- Ag5Bi3S7 [R3m]: PBE formation energy from the elements -0.2 eV atom⁻¹
- BeAl2TiO6 [P-1]: HSE06 theoretical direct band gap 4.82 eV
- In2ZrBr6 [Fm-3m]: r2SCAN+rVV10 ρ 4.69 g/cm^3, ΔE vs. competing phases 20 meV per atom, atomisation energy per atom 3.46 eV atom⁻¹
- Mn3NbO6 [P1]: r2SCAN ρ 5.24 g/cm^3, atomisation energy per atom 5.64 eV atom⁻¹
- MnCuGa [Cmcm]: r2SCAN atomic volume 14 Å3/atom
- SrV2O6 [C2/c]: r2SCAN atomic volume 18 Å3/atom [measured: SrV2O6 (Pnma): volume = 12.49 Å³/atom (diffraction)]
- Lu2PtSn [Fm-3m]: PBE ρ 12.10 g/cm^3, ΔE vs. competing phases 133 meV per atom, atomisation energy per atom 5.08 eV atom⁻¹, electronic DOS g(EF) 0.40 per eV per atom
- NaMn2SbSe [P4mm]: r2SCAN atomic volume 27 Å3/atom
- KSbF6 [Fm-3m]: r2SCAN atomic volume 23 Å3/atom
- CrVO4 [Cmmm]: PBE bulk elastic modulus 228 GPa [measured: CrVO4 (orthorhombic CrVO4-type (phase III), Cmcm): bulk modulus = 63 GPa (300 K, high-pressure powder XRD)]
- Pt5GeSi [P4/mmm]: r2SCAN atomic volume 15 Å3/atom
- ScZrAl2 [R3m]: r2SCAN formation energy from the elements -0.5 eV atom⁻¹
- Rb2TlLuF6 [P2_1/c]: HSE06 formation energy from the elements -3.2 eV atom⁻¹
- lithium azide (LiN3): HSE06 formation energy from the elements 0.0 eV atom⁻¹ [measured: formation enthalpy = 10.8 kJ/mol (298 K)]
- LiErS2 [P6_3mc]: PBEsol, harmonic lowest zone-centre optic phonon wavenumber calculated with PBEsol (negative when imaginary) 28 cm⁻¹, GGA-PBEsol frequency of the top Gamma-point phonon excluding the LO shift 388 cm⁻¹, lowest cell-doubling zone-boundary phonon frequency from PBEsol (imaginary frequencies given as negative) 19 cm⁻¹, most negative imaginary-mode wavenumber calculated with the PBEsol functional (0 if none) 0 cm⁻¹, highest phonon frequency calculated with PBEsol 388 cm⁻¹, average phonon frequency (PBEsol) 197 cm⁻¹
- CuFe2(AsO4)2(OH)2 [P-1]: r2SCAN+U theoretical direct band gap 1.97 eV
- H2Si2O3 [R-3]: HSE06 theoretical direct band gap 8.25 eV
- Li2MnN2 [Ibam]: HSE06 theoretical band gap Eg 1.9 eV
- Rb3GeSe3 [C2/m]: HSE06 theoretical band gap Eg 2.7 eV
- Ta3Mn8Al5 [P4/mmm]: r2SCAN ρ 7.99 g/cm^3, ΔE vs. competing phases 22 meV per atom, atomisation energy per atom 4.47 eV atom⁻¹, electronic DOS g(EF) 0.46 per eV per atom
- VFe2B2 [Amm2]: r2SCAN formation energy from the elements -0.4 eV atom⁻¹
- CuPS [Imm2]: r2SCAN formation energy from the elements -0.3 eV atom⁻¹
- Zn2AlF7 [I4/mmm]: r2SCAN net spin moment 0.0 μB per atom
- KAgH2 [I4/mcm]: DD-RSH-CAM with spin-orbit coupling theoretical band gap Eg 1.9 eV